DFT results

Q: What does GGA-PBE give for tetragonal Cu2PbGeSe4 (No. 82)?
A: The volume is 26.1 Å³ per atom.

Q: What does PET-MAD-S 1.6+D3(BJ) (machine-learned potential) give for InScN2 (C2/m)?
A: The volume is 11.8 Å³ per atom.

Q: What does PET-OMat-S (machine-learned potential) give for Sr2CuO4 (I4/mmm) (+1.5% uniaxial strain along [001])?
A: The volume is 13.5 Å³ per atom.

Q: What does SCAN give for rock salt VC?
A: The volume is 8.9 Å³ per atom.
As measured, VC (Fm-3m) has a volume of 9.14 Å³/atom (diffraction).